Calculated properties

[r²SCAN] BInPSb (R3m, no. 160): lattice parameter a = 3.929 Å, lattice constant c = 19.67 Å, mass per unit volume = 5.271 g/cc, average nearest-neighbour interatomic distance = 2.198 Å, shortest Sb–X distance (X in the first shell) = 2.389 Å, d_max from Sb to its first coordination shell = 2.389 Å
[r²SCAN] Sc6O (P-31m): lattice parameter a = 5.703 Å, lattice constant c = 5.217 Å, mass per unit volume = 3.229 g/cc, average nearest-neighbour interatomic distance = 2.241 Å, shortest O–X distance (X in the first shell) = 2.241 Å, d_max from O to its first coordination shell = 2.241 Å
[r²SCAN] CuGe2HfPd (I-4m2, no. 119): lattice parameter a = 3.840 Å, lattice constant c = 10.80 Å, mass per unit volume = 10.29 g/cc, average nearest-neighbour interatomic distance = 2.520 Å
[r²SCAN] TiCoAgCu (P4mm), at 2 GPa: lattice parameter a = 3.016 Å, lattice constant c = 5.977 Å, mass per unit volume = 8.497 g/cc, average nearest-neighbour interatomic distance = 2.520 Å, shortest Ti–X distance (X in the first shell) = 2.412 Å, d_max from Ti to its first coordination shell = 3.102 Å
[r²SCAN] In3IrRhTi3 (P-6, no. 174): lattice parameter a = 7.310 Å, lattice constant c = 3.047 Å, mass per unit volume = 9.224 g/cc, average nearest-neighbour interatomic distance = 2.731 Å
[GGA-PBEsol] Br5Cs4Tl (I4, no. 79): lattice parameter a = 11.15 Å, lattice constant c = 7.132 Å, mass per unit volume = 4.256 g/cc, average nearest-neighbour interatomic distance = 3.373 Å, mean Cs–neighbor distance (6 nearest neighbors) = 3.573 Å
[GGA-PBEsol] Li2NaRbS2 (P4mm, no. 99): lattice parameter a = 4.132 Å, lattice constant c = 7.534 Å, mass per unit volume = 2.407 g/cc, average nearest-neighbour interatomic distance = 2.661 Å
[r²SCAN] C2GaSiTi4 (P-6m2, no. 187): lattice parameter a = 3.059 Å, lattice constant c = 13.06 Å, mass per unit volume = 4.915 g/cc, average nearest-neighbour interatomic distance = 2.268 Å
[r²SCAN] AlCd2LiSe4 (I-4, no. 82), under an applied pressure of 4 GPa: lattice parameter a = 5.758 Å, lattice constant c = 11.51 Å, mass per unit volume = 5.000 g/cc, average nearest-neighbour interatomic distance = 2.429 Å, shortest Se–X distance (X in the first shell) = 2.361 Å, d_max from Se to its first coordination shell = 2.614 Å
[r²SCAN] B2La2NiPdRh4 (I4/mmm, no. 139), +1.5% uniaxial strain parallel to [001]: lattice parameter a = 6.011 Å, lattice constant c = 8.526 Å, mass per unit volume = 9.446 g/cc, average nearest-neighbour interatomic distance = 2.284 Å, shortest Ni–X distance (X in the first shell) = 2.030 Å, d_max from Ni to its first coordination shell = 2.030 Å
[r²SCAN] D03 Fe3Ga: lattice parameter a = 5.797 Å, mass per unit volume = 8.091 g/cc, average nearest-neighbour interatomic distance = 2.510 Å [experiment: a = 5.812 Å]
[r²SCAN] SrGa2B2O7 (R32): lattice parameter a = 4.939 Å, lattice constant c = 24.95 Å, mass per unit volume = 3.409 g/cc, average nearest-neighbour interatomic distance = 1.562 Å, mean Ga–neighbor distance (4 nearest neighbors) = 1.829 Å
[r²SCAN] AgZn2InO4 (I-42m), -3% uniaxial strain along [110]: lattice parameter a = 4.681 Å, lattice constant c = 9.961 Å, mass per unit volume = 6.355 g/cc, average nearest-neighbour interatomic distance = 2.025 Å, shortest In–X distance (X in the first shell) = 2.066 Å, d_max from In to its first coordination shell = 2.070 Å
[r²SCAN] Sn3GeO8 (R-3): lattice parameter a = 6.998 Å, lattice constant c = 8.841 Å, mass per unit volume = 7.396 g/cc, average nearest-neighbour interatomic distance = 1.968 Å
[r2SCAN+D3(BJ)] 1T-NbTe2, under an applied pressure of 0.5 GPa: lattice parameter a = 3.679 Å, lattice constant c = 6.785 Å, mass per unit volume = 7.268 g/cc, average nearest-neighbour interatomic distance = 2.792 Å, shortest Te–X distance (X in the first shell) = 2.792 Å, d_max from Te to its first coordination shell = 2.792 Å [experiment: NbTe2 (P-3m1): a = 3.66 Å (nanostructure); NbTe2 (hexagonal) at ambient pressure: density = 7.6 g/cm³ (298 K)]
[r²SCAN] Pd7Ag (Fm-3m): lattice parameter a = 7.859 Å, mass per unit volume = 11.67 g/cc, average nearest-neighbour interatomic distance = 2.779 Å
[HSE] NaBC (P63/mmc): lattice parameter a = 2.799 Å, lattice constant c = 8.355 Å, mass per unit volume = 2.684 g/cc, average nearest-neighbour interatomic distance = 1.957 Å
[r²SCAN] IrKS2 (R-3m, no. 166): lattice parameter a = 3.708 Å, lattice constant c = 20.12 Å, mass per unit volume = 6.145 g/cc, average nearest-neighbour interatomic distance = 2.585 Å
[r2SCAN+rVV10] Br3OW (C2/m, no. 12), +1% uniaxial strain parallel to [100]: lattice parameter a = 13.21 Å, cell length b = 3.758 Å, lattice constant c = 11.33 Å, mass per unit volume = 5.853 g/cc, average nearest-neighbour interatomic distance = 2.245 Å, shortest Br–X distance (X in the first shell) = 2.418 Å [experiment: unstrained Br3OW (phase not stated): density = 5.87 g/cm³]
[r²SCAN] InGaAl4N3P3 (Cm), +3% uniaxial strain along [100]: lattice parameter a = 19.10 Å, cell length b = 3.523 Å, lattice constant c = 5.715 Å, mass per unit volume = 3.691 g/cc, average nearest-neighbour interatomic distance = 2.054 Å, shortest In–X distance (X in the first shell) = 2.211 Å
[r²SCAN] AlAsGa2Sb2 (Imm2, no. 44): lattice parameter a = 4.235 Å, cell length b = 4.242 Å, lattice constant c = 17.93 Å, mass per unit volume = 4.998 g/cc, average nearest-neighbour interatomic distance = 2.572 Å, mean Al–neighbor distance (4 nearest neighbors) = 2.576 Å
[r²SCAN] rhombohedral perovskite KNbO3, -1% (0001) biaxial strain: lattice parameter a = 5.623 Å, lattice constant c = 7.025 Å, mass per unit volume = 4.661 g/cc, average nearest-neighbour interatomic distance = 2.067 Å, shortest O–X distance (X in the first shell) = 1.893 Å, d_max from O to its first coordination shell = 2.122 Å [experiment: unstrained KNbO3 (distorted perovskite, Amm2): density = 4.62 g/cm³]
[r²SCAN] Co8N (Fm-3m, no. 225): lattice parameter a = 7.173 Å, mass per unit volume = 8.736 g/cc, average nearest-neighbour interatomic distance = 2.025 Å, shortest Co–X distance (X in the first shell) = 1.878 Å, d_max from Co to its first coordination shell = 2.538 Å
[HSE] BaO3Sb (R-3, no. 148): lattice parameter a = 5.996 Å, lattice constant c = 14.62 Å, mass per unit volume = 6.723 g/cc, average nearest-neighbour interatomic distance = 2.188 Å, mean Sb–neighbor distance (6 nearest neighbors) = 2.125 Å